1. Pr2Te4O11 in C2/c: DFT (LDA) V/N 14.6 Å3/atom; vs expt.: volume = 14.89 Å³/atom (diffraction)
2. Ca4LaO(BO3)3 in Cm: LAK isotropic shear modulus 42.6 GPa, Young's modulus of a randomly oriented polycrystal 113 GPa, ν_iso 0.321, elastic tensor component C11 164 GPa, elastic tensor component C12 72.5 GPa, elastic tensor component C13 84.2 GPa
3. NaYTe4O10 in P42/nbc: vdW-DF2 V/N 18.3 Å3/atom; vs expt.: volume = 16.82 Å³/atom (298 K, diffraction)
4. PdIn in Pm-3m: revTPSS longitudinal sound speed 4.28 km s⁻¹, transverse speed of sound 1.91 km s⁻¹, Debye temperature θD 243 K
5. Rb4Ge(P2Se6)2 in Pca21: optB88-vdW V/N 30.1 Å3/atom; vs expt.: volume = 30.18 Å³/atom (293 K, diffraction)
6. TlBiS2 (thallium bismuth sulfide) in R-3m: HSEsol calculated smallest direct gap 0.70 eV; vs expt.: band gap = 0.4 eV
7. Nb2CAs MAX phase in P6_3/mmc: r2SCANh elastic tensor component C33 399 GPa, elastic tensor component C44 181 GPa, elastic tensor component C66 126 GPa
8. beta-MnS in F-43m: DFT-PBE spin magnetic moment of Mn 3.83 Bohr magnetons; vs expt.: ordered moment = 5 μB (β, for Mn, 4.7 K)
9. C54 titanium disilicide: SCAN isotropic shear modulus 119 GPa, Young's modulus of a randomly oriented polycrystal 283 GPa, ν_iso 0.186, elastic tensor component C11 323 GPa, elastic tensor component C12 25.8 GPa, elastic tensor component C13 90.2 GPa; vs expt.: shear modulus = 116.9 GPa (single crystal, Hill average of Nakamura's measured elastic constants), Young's modulus = 264 GPa (293 K), Poisson's ratio = 0.24
10. K3SbS4 in Cmc21: PBE+D3 highest vibrational frequency at Γ including longitudinal-transverse optical splitting 374 cm-1
11. olivine-type Mg2GeSe4, on the r2SCAN structure: DFT-HSE06 calculated energy band gap 2.44 eV; vs expt.: band gap = 2.02 eV (orthorhombic, single crystal)
12. GaMo4S8 (gallium molybdenum sulfide) in F-43m: DFT-PBE V/N 18.2 Å3/atom; vs expt.: volume = 17.77 Å³/atom (diffraction)